crystal	space group	method	V/N [A^3/atom]	measured
Tl$_3$PaV$_2$Te$_6$	C2/m	r²SCAN+rVV10	30.6	-
NiCuSn2	P21/m	r²SCAN	17.0	-
CuMg2Nb2O8	C2/c	r²SCAN+U	11.1	-
Sr$_2$Co$_3$O$_8$	P-1	r²SCAN+U	12.0	-
Ta$_4$NbRu	P4/mmm	r²SCAN	17.2	-
EuZnAsH	P3m1	r²SCAN	17.5	-
Y3InO	P4/nmm	r²SCAN	23.4	-
C15H20O3	P-1	r²SCAN+rVV10	7.9	-
CeIr$_2$B$_2$C	I4/mmm	r²SCAN	12.7	volume = 12.79 Å³/atom (diffraction)
Zr$_6$CoSb$_2$	P-62m	r²SCAN	21.2	-
ZrAuZn	P-6m2	r²SCAN	17.7	-
KUVCl6	P-31c	r²SCAN+U+rVV10	29.4	-
Tl$_3$WO$_3$F$_3$	R3	r²SCAN	18.5	-
NiTa4S8	P63/mmc	r²SCAN	17.8	-
SrPtCuGe$_2$	I-4m2	r²SCAN	19.3	-
MoB2O6	Ibam	r²SCAN	11.1	-
La4Co2Ni	I-42d	r²SCAN	24.1	-
Ca$_2$Mg$_3$Zn$_3$Ge$_3$	P-62m	r²SCAN	20.5	-
SrEuNbVO$_6$	P1	r²SCAN+U	12.4	-
SrPdSn	C2/m	r²SCAN	26.7	-
UHCl$_6$	P-1	r²SCAN+rVV10	25.9	-
CaMg2Ni9	R-3m	r²SCAN	13.1	-
Cs$_2$Cu$_3$SnF$_{12}$	P2$_1$/c	r²SCAN	16.4	-
CoPt2Sn4	R-3m	r²SCAN	20.5	-
monoclinic Tl3Pb2USe6	C2/m	r²SCAN+rVV10	30.0	-
Mn$_3$Zn$_2$Ga$_2$	C2/m	r²SCAN	14.3	-
Mg$_2$ZrAu$_3$	P4/mmm	r²SCAN	18.3	-
Cs$_6$PbCl$_8$	R-3	r²SCAN+rVV10	37.9	-
C$_4$H$_{18}$N$_2$O$_9$P$_2$Zn	P-1	r²SCAN+rVV10	8.5	volume = 8.90 Å³/atom (295 K, diffraction)
Ba$_2$LaRh$_9$	R-3m	r²SCAN	18.9	-
PbInClF$_2$	P2$_1$/m	r²SCAN+rVV10	22.9	-
Pt$_2$AuZn$_4$	Cmmm	r²SCAN	15.8	-